Relaxed structures from a DFT study of Na on Ti's site in TiO2 (I41/amd)

They can include metastable forms and reference structures, such as a clean host or a free molecule. Learned potentials proposed many of the starting structures, and made any amorphous part.

A periodic cell (NaO48Ti23, charge +3, atomic moments summing to 1.7 μB), relaxed in r2SCAN with forces of up to 0.26 eV/Å left:
72
Lattice="0 0 9.58 -7.5551 7.5551 0 -9.4438 -1.8888 4.79" pbc="T T T"
Ti -3.86 2.833 1.215
Ti -7.554 6.311 1.261
O -9.379 6.851 1.5
O -5.771 2.864 1.654
O -3.764 -0.742 3.109
O -7.705 2.659 3.165
O -7.555 6.56 3.16
O -3.956 2.817 3.297
Ti -9.537 3.201 3.5
Ti -9.441 6.835 3.502
Ti -5.606 -0.967 3.563
Ti -5.831 2.784 3.614
O -9.588 4.952 3.728
O -5.747 0.907 4.002
O -1.739 1.076 3.981
O -13.16 4.716 3.97
O -5.793 4.67 4.007
O -9.291 -0.003 4.973
O -9.294 3.151 5.295
O -9.477 6.717 5.472
O -5.622 -0.963 5.56
O -8.086 -0.295 5.565
O -13.291 2.831 5.572
O -5.792 2.78 5.628
Ti -9.465 4.871 5.92
Ti -5.483 0.899 5.952
Ti -1.848 1.05 5.951
Ti -13.209 4.696 5.959
Ti -5.679 4.657 5.995
O -7.626 0.772 6.259
O -15.146 4.746 6.346
O -3.72 0.92 6.377
O -11.335 4.729 6.358
O -7.561 4.865 6.413
O -11.555 0.867 6.53
Na -9.635 1.602 6.46
O -5.677 0.949 7.893
O -13.233 4.674 7.946
O -9.454 4.746 7.902
O -1.817 1.072 7.977
O -5.702 4.649 7.995
Ti -15.1 4.631 8.35
Ti -7.585 4.604 8.314
Ti -11.328 4.748 8.349
Ti -11.589 1.008 8.38
Ti -3.773 0.987 8.397
O -9.425 0.913 8.478
Ti -7.455 0.843 8.572
O -7.575 -1.004 8.744
O -7.678 2.744 8.717
O -11.291 6.635 8.735
O -11.306 2.848 8.751
O -3.799 2.833 8.789
O -7.549 6.579 8.884
O -3.943 0.948 10.318
O -15.069 4.665 10.328
O -11.275 4.745 10.34
O -7.384 0.859 10.415
O -11.507 0.981 10.42
O -7.637 4.595 10.383
Ti -11.282 6.625 10.712
Ti -7.439 -1.094 10.766
Ti -7.627 2.703 10.823
Ti -11.368 2.844 10.753
O -9.411 -1.021 11.085
O -9.5 2.782 11.093
O -5.618 -1.06 11.152
O -13.263 2.876 11.188
O -7.544 -1 12.705
O -11.342 2.739 12.756
Ti -9.436 -1.225 12.932
Ti -13.239 2.824 13.167

A periodic cell (NaO48Ti23, atomic moments summing to 0.8 μB), relaxed in r2SCAN with forces of up to 0.30 eV/Å left:
72
Lattice="0 0 9.58 -7.5551 7.5551 0 -9.4438 -1.8888 4.79" pbc="T T T"
Ti -7.538 6.345 1.246
Ti -3.785 2.835 1.269
O -9.372 6.825 1.532
O -5.713 2.822 1.661
O -11.311 6.644 3.146
O -7.625 2.683 3.219
O -7.535 6.691 3.178
O -3.866 2.866 3.284
Ti -9.436 6.777 3.537
Ti -5.633 -0.957 3.592
Ti -5.685 2.79 3.625
Ti -9.447 3.118 3.572
O -9.391 4.881 3.765
O -9.442 0.623 3.985
O -5.714 0.903 4.02
O -1.991 1.016 3.992
O -13.158 4.706 4.003
O -5.783 4.695 4.009
O -9.394 -0.279 4.968
O -9.441 3.113 5.405
O -9.477 6.657 5.495
O -5.639 -0.969 5.571
O -13.282 2.836 5.597
O -5.71 2.814 5.622
Ti -5.716 0.91 6.043
Ti -1.989 1.007 5.958
Ti -13.211 4.717 5.98
Ti -5.644 4.679 5.999
Ti -9.451 4.83 6.001
Na -9.459 1.329 6.271
O -3.795 0.935 6.408
O -15.136 4.793 6.362
O -11.333 4.773 6.406
O -7.542 4.803 6.449
O -7.47 0.82 6.524
O -11.466 0.934 6.524
O -1.857 0.848 7.915
O -13.225 4.649 7.962
O -9.437 4.719 7.963
O -5.661 4.673 8.01
O -5.613 0.981 8.051
O -9.454 0.908 8.375
Ti -7.619 0.868 8.378
Ti -11.323 0.999 8.38
Ti -3.812 0.97 8.406
Ti -7.536 4.602 8.373
Ti -15.097 4.678 8.382
Ti -11.336 4.734 8.392
O -7.438 -1 8.78
O -7.544 2.799 8.822
O -3.684 2.836 8.817
O -11.353 2.865 8.815
O -11.326 6.609 8.786
O -7.527 6.54 8.901
O -15.053 4.671 10.348
O -7.49 0.863 10.435
O -3.838 0.953 10.379
O -11.253 4.742 10.386
O -11.408 0.966 10.452
O -7.602 4.617 10.474
Ti -7.442 -1.016 10.727
Ti -7.567 2.654 10.839
Ti -11.319 2.834 10.793
Ti -11.288 6.631 10.752
O -9.426 -1.05 10.983
O -9.458 2.776 11.146
O -5.611 -0.991 11.17
O -13.225 2.858 11.214
O -7.529 -1.075 12.698
Ti -9.436 -1.267 12.814
O -11.308 2.804 12.785
Ti -13.202 2.81 13.197

A periodic cell (NaO48Ti23, charge +2, atomic moments summing to 0.8 μB), relaxed in r2SCAN with forces of up to 0.21 eV/Å left:
72
Lattice="0 0 9.58 -7.5551 7.5551 0 -9.4438 -1.8888 4.79" pbc="T T T"
Ti -3.849 2.86 1.219
Ti -7.649 6.428 1.23
O -9.413 6.777 1.54
O -5.75 2.836 1.651
O -11.302 6.676 3.118
O -7.651 2.821 3.182
O -7.501 6.554 3.156
O -3.914 2.802 3.296
Ti -5.62 -0.96 3.552
Ti -5.771 2.807 3.606
Ti -9.451 6.617 3.614
Ti -9.512 2.747 3.685
O -9.47 0.835 3.863
O -1.785 1.01 3.95
O -9.476 4.764 3.924
O -5.787 0.913 3.993
O -13.202 4.72 3.959
O -5.724 4.698 4.035
O -5.386 -0.97 5.503
O -9.329 2.933 5.522
O -9.527 6.659 5.516
O -5.893 2.775 5.626
O -13.438 2.882 5.59
O -8.075 -0.92 5.843
Ti -5.571 0.876 5.942
Ti -1.914 1.002 5.913
Ti -13.077 4.723 5.933
Ti -9.422 4.715 5.911
Na -9.507 0.879 6.039
Ti -5.689 4.622 6.007
O -3.792 1.017 6.345
O -15.142 5.29 6.279
O -11.308 4.627 6.38
O -7.58 4.889 6.431
O -7.464 0.179 6.474
O -11.532 0.993 6.499
O -1.923 0.893 7.912
O -5.707 1.06 7.9
O -13.299 4.671 7.883
O -5.73 4.693 8.001
O -9.473 4.81 7.99
O -9.428 1.022 8.287
Ti -11.495 0.993 8.353
Ti -3.786 0.989 8.375
Ti -11.341 4.728 8.394
Ti -7.61 4.768 8.356
Ti -7.511 0.937 8.537
Ti -15.107 4.709 8.509
O -7.683 2.844 8.747
O -11.424 6.634 8.738
O -7.584 -0.953 8.837
O -11.347 2.854 8.786
O -3.77 2.857 8.808
O -7.565 6.765 8.959
O -3.857 0.967 10.326
O -7.468 0.941 10.413
O -11.433 0.976 10.41
O -15.07 4.696 10.389
O -11.334 4.75 10.35
O -7.529 4.699 10.406
Ti -11.327 6.645 10.716
Ti -7.473 -0.997 10.798
Ti -11.344 2.83 10.805
Ti -7.636 2.791 10.851
O -9.442 -0.918 11.08
O -5.63 -0.942 11.141
O -13.285 2.811 11.193
O -9.493 2.826 11.154
O -7.529 -1.034 12.702
O -11.375 2.831 12.779
Ti -9.461 -0.883 12.928
Ti -13.272 2.831 13.167

A periodic cell (NaO96Ti47, charge +2, atomic moments summing to 0.8 μB), relaxed in r2SCAN with forces of up to 0.13 eV/Å left:
144
Lattice="0 -7.5551 9.58 0 7.5551 9.58 -11.3326 -7.5551 0" pbc="T T T"
O -3.718 -2.803 0.797
O -9.922 -6.556 1.047
Ti -7.399 -4.768 1.141
O -5.626 -4.659 1.581
O -1.88 -0.79 1.588
O -9.294 -5.473 1.697
O -7.569 -4.606 3.121
O -11.28 -8.517 3.168
O -3.785 -4.718 3.178
O -3.764 -0.886 3.183
Ti -5.648 -4.692 3.606
Ti -1.907 -0.905 3.635
Ti -9.439 -8.476 3.739
Ti -9.351 -4.731 3.786
O -5.742 -6.596 3.972
O -5.627 -2.82 4.004
O -1.884 -2.797 3.974
O -1.783 0.991 4.005
O -9.515 -6.598 4.112
O -9.417 -8.497 5.625
O -5.706 -4.707 5.564
O -1.916 -4.703 5.558
O -5.643 -0.937 5.571
O -1.879 -0.913 5.569
O -1.974 2.867 5.65
O -9.3 -4.693 5.668
Ti -9.473 -10.434 6.009
Ti -5.702 -6.597 5.977
Ti -9.437 -2.77 6.03
Ti -5.643 -2.81 5.998
Ti -1.868 -2.814 5.986
Ti -1.869 1.011 5.999
Ti -9.434 -6.608 6.095
O -11.317 -6.552 6.413
O -7.558 -6.637 6.425
O -3.818 -6.582 6.357
O -7.551 -2.783 6.403
O -3.774 -2.823 6.395
O -0.003 -2.835 6.351
O -3.75 0.925 6.372
O -0.005 4.742 6.422
O -1.91 -6.653 7.902
O -5.641 0.974 7.926
O -9.461 -10.389 7.964
O -9.438 -6.595 8.034
O -5.668 -6.583 7.967
O -5.662 -2.841 7.988
O -1.879 -2.845 7.965
O -9.46 -2.731 7.981
O -1.891 0.988 7.98
O -1.877 4.824 7.998
Ti -7.518 0.937 8.307
Ti -7.583 -10.39 8.378
Ti -7.526 -6.608 8.43
Ti -3.78 -6.594 8.371
Ti -0.007 -2.924 8.437
Ti -7.543 -2.82 8.373
Ti -3.758 -2.841 8.383
Ti -0.02 0.922 8.389
Ti -3.777 0.951 8.384
Ti -0.015 4.743 8.375
O -11.317 -12.39 8.622
O -0.029 -0.918 8.723
O -7.543 -8.509 8.805
O -3.812 -8.478 8.79
O -7.563 -4.702 8.797
O -3.755 -4.722 8.79
O -7.52 -0.935 8.752
O -3.762 -0.936 8.779
O -3.754 2.856 8.784
O -0.005 2.907 8.796
O -0.013 6.801 8.973
O -11.256 -10.327 10.294
O -7.262 0.933 10.28
O -0.03 0.953 10.35
O -7.682 -10.436 10.375
O -7.524 -6.608 10.389
O -3.881 -6.602 10.357
O -11.28 -2.824 10.437
O -7.707 -2.779 10.375
O -3.762 -2.829 10.36
O -3.793 0.953 10.365
Ti -11.331 -8.563 10.717
Ti -7.402 -0.916 10.728
Ti -3.715 2.852 10.749
Ti -7.578 -8.529 10.776
Ti -3.83 -8.472 10.769
Ti -11.324 -4.807 10.779
Na -0.015 -4.806 10.821
Ti -7.568 -4.699 10.771
Ti -3.794 -4.72 10.788
Ti -3.725 -0.949 10.755
Ti -0.111 6.45 10.816
O -9.472 -0.357 11.077
O -5.68 -8.561 11.184
O -9.447 -8.449 11.162
O -9.466 -4.745 11.175
O -5.718 -4.638 11.2
O -5.639 -1.022 11.179
O -1.889 -0.953 11.167
O -1.88 2.859 11.175
O -2.031 -4.811 11.299
O -7.633 -0.939 12.679
O -0.012 -0.928 12.741
O -7.57 -8.566 12.764
O -7.607 -4.692 12.765
O -3.794 -0.946 12.767
O -0.018 2.833 12.767
O -3.874 -4.692 12.851
O -11.283 -12.246 13.091
Ti -9.478 -8.489 13.129
Ti -2.03 -4.696 13.148
Ti -5.689 -8.494 13.175
Ti -9.476 -4.705 13.159
Ti -5.748 -4.693 13.183
Ti -5.661 -0.94 13.19
Ti -1.878 -0.935 13.16
Ti -1.9 2.865 13.182
O -9.435 -6.611 13.528
O -1.916 0.955 13.539
O -9.566 -10.412 13.559
O -5.721 -6.603 13.553
O -9.472 -2.812 13.573
O -5.751 -2.806 13.596
O -1.837 -2.835 13.572
O -9.415 -8.504 15.118
O -9.422 -4.728 15.145
O -1.919 -0.936 15.13
O -5.652 -4.702 15.166
O -5.676 -0.927 15.15
Ti -9.348 -6.618 15.496
Ti -5.6 -6.596 15.524
Ti -1.976 0.946 15.504
Ti -5.688 -2.827 15.584
Ti -1.914 -2.826 15.575
O -0.002 0.946 15.826
O -7.508 -6.605 15.904
O -7.563 -2.829 15.985
O -3.791 -2.786 15.992
O -9.402 -6.684 17.438
O -5.681 -2.847 17.581
Ti -11.318 -6.552 17.664
Ti -3.797 -2.803 17.968
O -7.605 -4.739 18.342

A periodic cell (NaO48Ti23, charge +1), relaxed in r2SCAN with forces of up to 0.18 eV/Å left:
72
Lattice="0 0 9.58 -7.5551 7.5551 0 -9.4438 -1.8888 4.79" pbc="T T T"
Ti -3.914 2.877 1.223
Ti -7.575 6.62 1.171
O -5.683 2.837 1.484
O -9.444 6.62 1.641
O -7.554 2.712 3.074
O -3.871 2.85 3.136
O -11.304 6.511 3.243
O -7.61 6.548 3.229
Ti -9.481 2.614 3.287
Ti -5.66 -0.949 3.607
Ti -5.762 2.83 3.621
Ti -9.456 6.806 3.612
O -5.605 0.936 4.022
O -1.935 1.005 4.024
O -13.291 4.719 4.031
O -5.723 4.71 3.997
O -9.185 4.44 4.216
O -9.527 3.304 5.155
O -9.384 -1.044 5.507
O -5.62 -0.945 5.595
O -13.139 2.847 5.628
O -5.702 2.84 5.555
O -9.495 6.66 5.56
Na -9.182 1.143 5.694
Ti -5.582 0.935 5.992
Ti -13.261 4.744 6.022
Ti -5.722 4.734 5.993
Ti -1.822 1.018 6.068
Ti -9.488 4.93 6.195
O -15.131 4.674 6.42
O -7.576 4.765 6.449
O -7.34 0.912 6.519
O -3.729 1.02 6.477
O -11.363 4.805 6.466
O -10.99 0.984 6.74
O -9.873 1.226 7.729
O -1.83 0.834 7.993
O -5.665 4.619 8.011
O -13.276 4.823 8.003
O -5.548 0.933 8.145
O -9.49 4.704 8.068
Ti -7.335 0.886 8.338
Ti -3.648 0.997 8.448
Ti -15.176 4.719 8.394
Ti -7.529 4.678 8.418
Ti -11.426 4.805 8.436
Ti -11.536 1.06 8.555
O -7.642 2.756 8.726
O -7.669 -0.946 8.772
O -3.654 2.865 8.823
O -7.546 6.529 8.754
O -11.592 2.927 8.856
O -11.306 6.657 8.86
O -7.568 0.912 10.378
O -15.059 4.712 10.372
O -7.544 4.672 10.358
O -11.393 4.796 10.427
O -11.319 0.989 10.478
O -3.625 1.014 10.452
Ti -7.601 2.791 10.669
Ti -7.567 -0.935 10.78
Ti -11.459 2.964 10.786
Ti -11.325 6.678 10.824
O -9.491 2.879 11.005
O -9.423 -1.029 11.131
O -5.643 -0.847 11.214
O -13.283 2.825 11.209
O -11.359 2.971 12.721
O -7.53 -0.971 12.767
Ti -9.377 -1.013 13.247
O -9.53 0.895 13.185
Ti -13.228 2.857 13.201

A periodic cell (NaO48Ti23, charge +2, atomic moments summing to 0.8 μB), relaxed in r2SCAN with forces of up to 0.28 eV/Å left:
72
Lattice="0 0 9.58 -7.5551 7.5551 0 -9.4438 -1.8888 4.79" pbc="T T T"
Ti -3.987 2.872 1.187
Ti -7.561 6.619 1.167
O -5.729 2.83 1.488
O -9.441 6.591 1.632
O -7.586 2.702 3.087
O -3.876 2.854 3.131
O -11.298 6.527 3.239
O -7.599 6.547 3.219
Ti -9.522 2.612 3.285
Ti -5.653 -0.949 3.618
Ti -5.805 2.825 3.63
Ti -9.437 6.817 3.576
O -5.609 0.938 4.036
O -1.866 1.038 3.971
O -13.319 4.714 4.032
O -5.738 4.701 4.003
O -9.219 4.429 4.23
O -9.525 3.292 5.164
O -9.433 -1.024 5.517
O -9.486 6.67 5.521
O -5.595 -0.953 5.592
Na -9.033 1.157 5.632
O -13.119 2.834 5.632
O -5.729 2.829 5.56
Ti -5.562 0.927 6.006
Ti -13.26 4.741 6.021
Ti -5.735 4.728 5.991
Ti -1.807 0.974 6.064
Ti -9.488 4.944 6.184
O -15.126 4.685 6.421
O -3.716 0.988 6.483
O -11.359 4.814 6.463
O -7.584 4.773 6.453
O -7.301 0.833 6.578
O -10.889 1.141 6.704
O -9.934 1.162 7.64
O -1.81 0.778 7.975
O -5.673 4.57 8.014
O -13.266 4.784 8.009
O -9.483 4.73 8.063
O -5.491 0.996 8.186
Ti -7.251 0.889 8.395
Ti -15.162 4.722 8.404
Ti -7.536 4.675 8.425
Ti -11.41 4.828 8.421
Ti -3.607 0.996 8.453
Ti -11.64 1.054 8.647
O -7.698 2.741 8.726
O -7.654 -0.943 8.785
O -11.493 2.902 8.826
O -3.621 2.867 8.829
O -7.492 6.528 8.762
O -11.316 6.664 8.864
O -7.558 0.913 10.396
O -15.071 4.712 10.379
O -7.561 4.67 10.361
O -11.415 4.799 10.408
O -11.43 0.978 10.486
O -3.577 1.027 10.468
Ti -7.65 2.792 10.667
Ti -7.558 -0.943 10.793
Ti -11.475 2.99 10.794
Ti -11.329 6.687 10.829
O -9.524 2.855 10.999
O -9.42 -1.004 11.126
O -5.639 -0.848 11.217
O -13.298 2.841 11.201
O -11.381 3.005 12.712
O -7.53 -0.94 12.778
O -9.596 0.892 13.177
Ti -13.252 2.862 13.196
Ti -9.373 -1.013 13.256

A periodic cell (NaO96Ti47, charge +2, atomic moments summing to 0.8 μB), relaxed in r2SCAN with forces of up to 0.10 eV/Å left:
144
Lattice="0 -7.5551 9.58 0 7.5551 9.58 -11.3326 -7.5551 0" pbc="T T T"
O -3.772 -2.808 0.8
Ti -11.317 -8.353 1.142
Ti -7.461 -4.726 1.193
O -1.881 -0.919 1.568
O -5.596 -4.699 1.657
O -9.201 -4.792 1.792
O -11.327 -8.452 3.149
O -3.694 -4.747 3.183
O -3.762 -0.862 3.164
O -7.376 -4.685 3.347
Ti -9.445 -8.453 3.541
Ti -1.867 -0.91 3.531
Ti -9.127 -4.727 3.614
Ti -5.633 -0.935 3.589
Ti -5.495 -4.717 3.663
O -1.918 -2.805 3.915
O -9.532 -6.561 3.997
O -5.588 -6.612 4.016
O -5.538 -2.813 4.014
O -1.866 0.994 4.025
O -9.412 -8.476 5.529
O -1.938 -0.922 5.526
O -9.428 -4.73 5.648
O -5.652 -4.718 5.613
O -1.901 -4.698 5.554
O -5.701 -0.928 5.581
O -2.025 2.834 5.729
Ti -9.362 -10.357 5.869
Ti -1.993 -2.799 5.869
Ti -9.471 -6.606 5.995
Ti -5.678 -6.61 6.001
Ti -9.476 -2.866 6.002
Ti -5.716 -2.818 5.982
Ti -5.687 0.933 5.995
O -0.007 -2.781 6.127
Ti -1.913 0.886 6.052
O -7.581 -6.613 6.396
O -3.797 -6.587 6.393
O -7.572 -2.841 6.375
O -3.818 -2.824 6.355
O -3.792 0.912 6.425
O -0.031 0.962 6.414
O -0.03 4.731 6.386
O -9.435 -10.427 7.849
O -1.914 -2.705 7.834
O -1.907 -6.643 7.948
O -9.495 -6.688 7.993
O -5.689 -6.612 7.987
Ti -0.02 -2.969 7.969
O -9.458 -2.831 7.966
O -5.674 -2.82 7.975
O -1.888 0.819 8.026
O -5.679 0.971 7.978
O -1.915 4.779 8.014
Ti -3.776 -6.6 8.347
O -0.087 -4.699 8.335
Ti -3.765 -2.81 8.338
Ti -7.581 -10.393 8.36
Ti -7.57 -6.64 8.366
Ti -0.016 -6.572 8.374
Ti -7.56 -2.813 8.366
Ti -3.819 0.931 8.407
Ti -7.581 0.953 8.369
Ti -0.019 1.095 8.395
Ti -0.004 4.814 8.365
O -7.623 -4.73 8.748
O -3.825 -4.697 8.74
O -11.323 -0.935 8.715
O -0.046 2.862 8.733
O -7.582 -8.519 8.778
O -3.845 -8.471 8.796
O -3.854 -0.958 8.817
O -7.581 -0.933 8.76
O -3.757 2.832 8.79
O -11.137 -8.714 8.933
O -0.117 -2.286 9.872
O -0.009 -6.593 10.246
O -11.314 -2.791 10.338
O -7.589 -2.826 10.338
Na -10.914 -11.955 10.384
O -7.53 -10.384 10.363
O -7.583 -6.622 10.353
O -3.661 -6.541 10.37
O -3.597 -2.867 10.37
O -7.435 0.939 10.354
O -3.778 0.934 10.384
O -0.002 1.02 10.351
Ti -7.676 -4.726 10.685
Ti -4.021 -4.703 10.699
Ti -7.539 -0.931 10.749
Ti -3.758 2.835 10.748
Ti -7.548 -8.513 10.774
Ti -3.771 -8.462 10.762
Ti -3.773 -0.962 10.791
Ti -0.028 2.97 10.787
Ti -11.33 -8.258 10.978
O -9.472 -4.724 11.15
O -5.746 -4.688 11.079
O -9.427 -0.887 11.145
O -9.442 -8.502 11.233
O -5.661 -8.44 11.176
O -5.646 -1.03 11.181
O -1.886 -0.864 11.246
O -1.871 2.853 11.162
O -1.402 -4.543 11.52
O -0.447 -4.579 12.466
O -11.313 -4.683 12.748
O -7.566 -4.735 12.718
O -3.848 -4.725 12.658
O -7.55 -0.851 12.742
O -7.53 -8.586 12.777
O -3.788 -0.967 12.784
O -0.002 -0.93 12.85
Ti -9.382 -8.538 13.211
Ti -9.431 -4.742 13.178
Ti -5.755 -4.717 13.206
Ti -5.683 -0.929 13.175
Ti -1.941 -0.934 13.221
Ti -1.845 2.829 13.174
Ti -2.174 -4.713 13.447
O -9.424 -6.63 13.547
O -9.385 -2.811 13.495
O -9.541 -10.441 13.572
O -5.686 -6.602 13.569
O -5.691 -2.829 13.568
O -1.873 0.947 13.575
O -1.943 -2.828 13.657
O -9.437 -4.721 15.108
O -5.638 -4.717 15.128
O -9.392 -8.519 15.162
O -5.688 -0.942 15.162
O -1.951 -0.92 15.197
Ti -9.465 -6.626 15.548
Ti -5.651 -2.811 15.561
Ti -1.917 -2.76 15.646
Ti -1.876 0.972 15.567
O -7.529 -2.836 15.929
O -0.005 0.894 15.881
O -7.555 -6.576 15.966
O -3.801 -2.791 16.002
O -9.451 -6.593 17.525
O -5.69 -2.866 17.557
Ti -3.818 -2.813 17.993
O -7.59 -4.718 18.396

A periodic cell (NaO48Ti23, charge +1, net moment 2 μB), relaxed in HSE06 with forces of up to 0.12 eV/Å left:
72
Lattice="0 0 9.58 -7.5551 7.5551 0 -9.4438 -1.8888 4.79" pbc="T T T"
Ti -3.852 2.842 1.244
Ti -7.532 6.381 1.266
O -9.403 6.776 1.573
O -5.76 2.836 1.669
O -11.332 6.668 3.125
O -7.655 2.748 3.188
O -7.549 6.648 3.193
O -3.907 2.868 3.292
Ti -5.631 -0.964 3.586
Ti -5.716 2.807 3.626
Ti -9.497 3.039 3.603
Ti -9.452 6.723 3.571
O -9.498 0.857 3.741
O -9.486 4.849 3.885
O -5.714 0.913 4.016
O -1.932 1.01 4.01
O -13.231 4.716 3.995
O -5.764 4.701 4.052
O -9.368 3.044 5.437
O -5.524 -0.985 5.541
O -9.494 6.663 5.523
O -13.246 2.833 5.575
O -5.796 2.786 5.623
O -8.193 -0.565 5.777
Ti -1.908 0.994 5.948
Ti -5.525 0.893 5.968
Na -9.615 1.067 5.975
Ti -13.189 4.693 5.989
Ti -5.678 4.671 6.012
Ti -9.454 4.777 5.976
O -7.537 0.383 6.374
O -3.758 0.945 6.393
O -15.102 4.656 6.426
O -11.325 4.691 6.416
O -11.565 0.865 6.525
O -7.563 4.815 6.458
O -5.727 0.985 7.869
O -1.88 1.03 7.965
O -13.22 4.711 7.963
O -5.701 4.745 8.005
O -9.442 4.784 7.979
O -9.457 0.964 8.195
Ti -11.384 0.998 8.355
Ti -3.863 0.988 8.408
Ti -7.575 4.647 8.375
Ti -15.093 4.68 8.392
Ti -11.33 4.741 8.393
Ti -7.728 0.903 8.502
O -7.514 -0.985 8.806
O -7.568 2.846 8.794
O -3.835 2.843 8.811
O -11.368 2.861 8.809
O -11.328 6.643 8.768
O -7.54 6.77 9.004
O -3.902 0.954 10.331
O -7.609 0.911 10.386
O -11.363 0.967 10.411
O -15.059 4.683 10.375
O -7.608 4.673 10.415
O -11.318 4.757 10.358
Ti -7.423 -1.048 10.742
Ti -11.283 6.627 10.738
Ti -7.616 2.739 10.842
Ti -11.34 2.827 10.777
O -9.447 -1.09 11.093
O -9.49 2.892 11.14
O -5.633 -0.976 11.157
O -13.26 2.808 11.213
O -7.539 -0.926 12.68
O -11.355 2.812 12.77
Ti -9.44 -1.031 12.894
Ti -13.248 2.827 13.179

A periodic cell (NaO48Ti23, charge +1), relaxed in DD-RSH-CAM:
72
Lattice="0 0 9.58 -7.5551 7.5551 0 -9.4438 -1.8888 4.79" pbc="T T T"
Ti -3.828 2.835 1.211
Ti -7.553 6.386 1.247
O -5.738 2.82 1.634
O -9.445 6.608 1.628
O -7.624 2.862 3.131
O -11.353 6.627 3.136
O -7.557 6.634 3.178
O -3.906 2.846 3.261
Ti -9.524 2.858 3.481
Ti -5.661 -0.972 3.592
Ti -5.691 2.791 3.618
Ti -9.477 6.63 3.558
O -9.476 1.011 3.817
O -5.721 0.909 4.008
O -1.956 0.971 4.003
O -13.273 4.705 4.007
O -5.719 4.703 4.039
O -9.488 4.789 3.998
O -5.516 -0.992 5.534
O -13.256 2.832 5.551
O -5.739 2.782 5.58
O -9.404 2.984 5.587
O -9.439 6.674 5.551
O -8.048 -0.474 5.834
Ti -1.882 1.021 5.947
Na -9.619 0.939 5.992
Ti -5.488 0.9 5.963
Ti -13.212 4.689 5.98
Ti -5.686 4.68 5.971
Ti -9.472 4.906 5.995
O -7.467 0.528 6.4
O -3.744 0.936 6.366
O -15.104 4.635 6.441
O -11.31 4.648 6.405
O -7.594 4.636 6.373
O -11.561 0.916 6.528
O -5.66 0.962 7.874
O -1.914 1.025 7.893
O -13.211 4.713 7.944
O -9.422 4.834 7.972
O -5.741 4.755 7.958
O -9.458 0.879 8.21
Ti -7.589 4.443 8.296
Ti -11.383 0.945 8.357
Ti -3.828 0.963 8.389
Ti -15.114 4.668 8.376
Ti -11.347 4.729 8.387
Ti -7.731 0.812 8.495
O -7.578 2.741 8.725
O -7.502 -1.014 8.82
O -11.342 2.85 8.803
O -3.831 2.848 8.811
O -11.329 6.62 8.784
O -7.592 7.25 9.294
O -7.579 4.671 10.231
O -3.838 0.939 10.321
O -11.36 4.733 10.331
O -7.569 0.919 10.381
O -11.398 0.978 10.38
O -15.135 4.676 10.374
Ti -11.393 2.84 10.744
Ti -11.324 6.616 10.743
Ti -7.466 -1.052 10.786
Ti -7.561 2.75 10.832
O -9.442 -0.926 11.112
O -5.645 -0.987 11.164
O -13.278 2.809 11.202
O -9.494 2.867 11.165
O -7.533 -0.948 12.667
O -11.385 2.881 12.736
Ti -9.467 -0.718 12.951
Ti -13.275 2.829 13.172
